When CdInGaSe2Te2 (No. 5) (at 1 GPa) is calculated with HSE06 hybrid DFT, the calculated VBM–CBM gap is 1.8 eV.

When NiSiO3 (No. 148) (under uniaxial strain of -1.5% in the [0001] direction) is calculated with MACE-MPA-0 (machine-learned potential), the volume is 9 Å³/atom.

We ran HSE06 hybrid DFT on AuPd2In (No. 139) (remark: doubtful: it includes the strain energy of another functional's geometry) and found that its ΔEf is -0.6 eV atom⁻¹.

We ran MACE-MPA-0 (machine-learned potential) on ordered In0.4Sc0.6N (No. 160) (remark: without LO-TO splitting) and found that its highest Γ-point phonon frequency is 594 cm⁻¹.

Experiment gives unstrained Mg2PN3 (Cmc21) a volume of 10.87 Å³/atom (diffraction). When Mg2PN3 (No. 36) (+2% isotropic strain within the (100) plane) is calculated with r2SCAN meta-GGA, the volume is 11 Å³/atom.

When CuAu2Ag6Sn3 (No. 12) is calculated with DFT (PBEsol), the polycrystalline transverse sound velocity is 1.472 km s⁻¹ and the Debye temperature from elastic constants is 190.0 K.

When ScInS2 (No. 194) (-4.5% isotropic strain within the (0001) plane) is calculated with r2SCAN meta-GGA, the frequency of the lowest Γ-point optical mode (negative values denote imaginary frequencies) is 29.09 cm⁻¹.

We ran HSE06 hybrid DFT on MoPt3Al2 (P4/mmm) and found that its K0 is 239 GPa.

We ran r2SCAN meta-GGA on BaHfBi2 (No. 166) (+2% isotropic strain within the (0001) plane) and found that its volume is 35 Å³/atom.

When ordered Cd2Sn0.5Si0.5O4 (No. 10) is calculated with HISS, the calculated VBM–CBM gap is 3.4 eV.

We ran SevenNet-l3i5 (machine-learned potential) on ordered HgSe0.4Te0.6 (No. 160) (under uniaxial strain of +1.5% in the [1-100] direction) and found that its strain energy Es is 0.855 meV/atom and its σ_uniaxial (tensile > 0) is 0.537 GPa.

We ran r2SCAN meta-GGA on ordered Mg0.6Zn0.4Se0.4Te0.6 (No. 44) (remark: without LO-TO splitting) and found that its highest Γ-point phonon frequency is 314 cm⁻¹.

We ran optB88-vdW on Cu3TaSe2STe (No. 8) and found that its ΔEf is -0.5 eV atom⁻¹.

When Ba2AgAuSb2 (No. 7) (under uniaxial strain of +0.5% in the [100] direction) is calculated with SevenNet-0 (machine-learned potential), the strain energy Es is 0.072 meV/atom and the σ_uniaxial (tensile > 0) is 0.142 GPa.

We ran DFT (PBEsol) on Ga2AlBAs4 (I-42m) and found that its frequency of the lowest Γ-point optical mode (negative values denote imaginary frequencies) is 92.99 cm⁻¹.

We ran DFT (PBEsol) on Sc2SiTe (No. 166) (biaxially strained by +2% in the (10-10) plane, cell otherwise fixed) and found that its frequency of the lowest Γ-point optical mode (negative values denote imaginary frequencies) is 128.4 cm⁻¹.

We ran HSE06 hybrid DFT on NbSiP (P4/nmm) and found that its ΔEf is -0.8 eV atom⁻¹.

When LaRu2Zn2C (No. 123) is calculated with DFT (PBEsol), the ΔEf is -0.3 eV atom⁻¹.

Measurements on CaO (Fm-3m) find a volume of 13.92 Å³/atom (298 K, diffraction). When CaO (No. 136) is calculated with DFT (PBEsol), the volume is 18 Å³/atom.

When Sr2ScO3Cl (No. 129) (under uniaxial strain of -1.5% in the [110] direction) is calculated with DFT (PBEsol), the strain energy Es is 1.904 meV/atom and the σ_uniaxial (tensile > 0) is -2.492 GPa.

When NaInZrF6 (No. 149) is calculated with HSE06 hybrid DFT, the calculated direct band gap is 5.653 eV, the G_VRH is 7.10 GPa, the E_VRH is 19.03 GPa, the elastic stiffness constant C11 is 38.27 GPa, the elastic stiffness constant C12 is 22.37 GPa and the elastic stiffness constant C13 is 12.96 GPa.

When Ga7P3Bi2Sb2 (No. 160) is calculated with r2SCAN meta-GGA, the volume is 26 Å³/atom.

We ran r2SCAN meta-GGA on AgHgInSe3 (Cm) and found that its volume is 29 Å³/atom.

When AuBe5-type ZrNi5 (No. 216) is calculated with DFT (PBEsol), the frequency of the lowest Γ-point optical mode (negative values denote imaginary frequencies) is 114.0 cm⁻¹.

When ordered W0.5Mo0.5Si0.5Ge1.5 (No. 38) is calculated with MS-B86bl, the calculated VBM–CBM gap is 0.0 eV.

When NiAs-type ScTe (under uniaxial strain of -1.5% in the [11-20] direction) is calculated with r2SCAN+SOC, the volume is 25 Å³/atom.

When LaPtCu4 (No. 216) is calculated with vdW-DF3-opt1, the volume is 15 Å³/atom.

When SbAs5P6 (No. 157) is calculated with rVV10, the volume is 25 Å³/atom.

We ran DFT (PBEsol) on ordered Mg0.4Zn0.6Se0.4Te0.6 (No. 160) and found that its elastic stiffness constant C13 is 29.83 GPa, its elastic stiffness constant C33 is 86.17 GPa, its elastic stiffness constant C44 is 13.32 GPa, its isotropic Poisson ratio (VRH) is 0.333, its longitudinal wave velocity of the polycrystalline aggregate is 3.883 km s⁻¹ and its polycrystalline transverse sound velocity is 1.944 km s⁻¹.

We ran HSE06 hybrid DFT on SrMgHfPt2 (No. 119) and found that its frequency of the lowest Γ-point optical mode (negative values denote imaginary frequencies) is 93.71 cm⁻¹.

We ran MACE-MPA-0 (machine-learned potential) on full-Heusler Co2FeSi (under uniaxial strain of -3.6% in the [001] direction) and found that its frequency of the lowest Γ-point optical mode (negative values denote imaginary frequencies) is 193.8 cm⁻¹.

We ran B1WC on LaTlSSe (No. 187) and found that its calculated VBM–CBM gap is 2.5 eV.